Within HISS, the (001) surface of V₂TiO₅ (Cmcm, No. 63) (slab thickness = 4.9 Å) (remark: doubtful: the result may have an error that comes from the set-up or the analysis) is found to have a largest spin moment on one atom of 1.491 μB. Within DFT-PBEsol, Mn₆Co₂Al₇Ge (P4mm, No. 99) (pair in the far arrangement) is found to have a density of states within about 0.4 eV of the Fermi level of 0.540 states/eV per atom, a spin polarisation near the Fermi level of -32.46 %, a net spin moment of the cell of 26.27 μB, a largest spin moment on one atom of 2.271 μB and an interaction energy of the pair (negative for attraction) of 0.142 eV. Within PBEsol+D3(BJ), InGaAl2P2SbAs (Cm) (remark: doubtful: it includes the strain energy of another functional's geometry) is found to have an energy of mixing from InGaAl2P2Sb2 and InGaAl2P2As2 in the Cm structure of 15.99 meV/atom. The (001) surface of NaAsS2 (C2/c) (5.5 Å film) was studied in DFT-HSE06, where its electron affinity equals 3.7 eV. Within HISS, the (10-10) surface of MnFeAs (P-62m) (16.1 Å film) (remark: doubtful: it includes the strain energy of another functional's geometry) is found to have a surface energy of 0.5 J/m². Within PBEsol+DMFT, CrNi₃S₄ (P4̄3m, No. 215) is found to have a largest lasting moment of a d shell in the paramagnet of 0.219 μB and a largest instantaneous moment of a d shell of 1.926 μB. Se_Br (site 1 of 2) in Rb₂WClBr₅ (I4mm, No. 107) (substitution level 1/20) was studied in r2SCAN+SOC, where its density of states within about 0.4 eV of the Fermi level equals 0.586 states/eV per atom. Within DFT-HSE06, Sb substituting for Ge in W2GeSi3 (P21/m) (1 in 4) (remark: doubtful: it includes the strain energy of another functional's geometry) is found to have a substitution energy of 1.9 eV. Cu substituting for Pd (site 1 of 4) in CrPd9Ag2 (P4/mmm) (1 in 18) was studied in DFT-r2SCAN (remark: not the ground state), where its density of states within about 0.4 eV of the Fermi level equals 0.961 states/eV per atom, its spin polarisation near the Fermi level equals 22.02 %, its net spin moment of the cell equals 6.363 μB and its largest spin moment on one atom equals 3.281 μB. Within BEEF-vdW, the (110) surface of Hf₃ZrRh₂ (P4/mmm, No. 123) (slab thickness = 6.9 Å) is found to have a work function of 4.0 eV. La₅GaSe₄ (I4/m, No. 87) was studied in DFT-r2SCAN, where its density of states within about 0.2 eV of the Fermi level equals 0.432 states/eV per atom. Mn₃IrSi (P2₁3, No. 198) was studied in DFT-r2SCAN, where its density of states within about 0.4 eV of the Fermi level equals 0.470 states/eV per atom, its spin polarisation near the Fermi level equals -19.97 % and its largest spin moment on one atom equals 3.929 μB. Experimentally, it has an ordered moment of 2.92 μB (for Mn, 5 K, powder neutron diffraction). The (010) surface of BaVSn₂F₈ (P1̄, No. 2) (slab thickness = 11.0 Å) was studied in DFT-HSE06, where its calculated band gap equals 2.2 eV. Within SG4, Pd3Te2 (R32) (remark: doubtful: it includes the strain energy of another functional's geometry) is found to have an energy of formation of -0.4 eV per atom. Within M06-2X, a neutral Te vacancy (site 3 of 4) in Cd4ZnSeTe4 (Cm) (30-atom cell) is found to have a calculated widest gap near the Fermi level of 3.705 eV and a calculated gap between filled and empty levels of 3.705 eV. Within DFT-r2SCAN, the (101) surface of ScNi2Ge3 (I4/mmm) (7.7 Å film) is found to have a density of states within about 0.2 eV of the Fermi level of 0.609 states/eV per atom. Within HISS+SOC, the (100) surface of AlHfNbO₆ (P4₂nm, No. 102) (slab thickness = 9.3 Å) (remark: doubtful: it includes the strain energy of another functional's geometry) is found to have a surface energy of 1.3 J/m². Baᵢ (q = 0) in Ba₂TiNbO₆ (Fm3̄m, No. 225) (30-atom supercell) was studied in DFT-r2SCAN, where its largest shift of a host atom equals 0.748 Å. Bi_Se (next to 3 Ba, 1 Ca and 2 Sn) in Ba₂CaSnSe₄ (P2/m, No. 10) (substitution level 1/16) was studied in DFT-HSE06, where its calculated widest gap near the Fermi level equals 1.363 eV, its calculated gap between filled and empty levels equals 0.372 eV, its net spin moment of the cell equals 1 μB and its largest spin moment on one atom equals 0.246 μB. The (100) surface of Sr₂In₃ (Fdd2, No. 43) (slab thickness = 5.6 Å) was studied in DFT-r2SCAN, where its density of states within about 0.2 eV of the Fermi level equals 0.718 states/eV per atom. Within HSE03, the (110) surface of Si₂C (I4₁/amd, No. 141) (slab thickness = 4.6 Å) is found to have an ionization potential of 5.5 eV. Within DFT-PBEsol, MoFe2Al (Fm-3m) (remark: not the ground state) is found to have a density of states within about 0.4 eV of the Fermi level of 0.900 states/eV per atom, a spin polarisation near the Fermi level of 49.73 % and a largest spin moment on one atom of 0.445 μB. Within PET-OMAD-S+D3(BJ) (machine-learned potential), Hᵢ (q = 0) in Ca₃Sb₂S₄Te₂ (C2/m, No. 12) (33-atom supercell, elemental reference states) is found to have a defect formation energy of 1.1 eV. Within DFT-PBEsol, HfIrGe (P6₃mc, No. 186) is found to have a lowest optical phonon at the zone centre (negative if imaginary) of 85.98 cm⁻¹.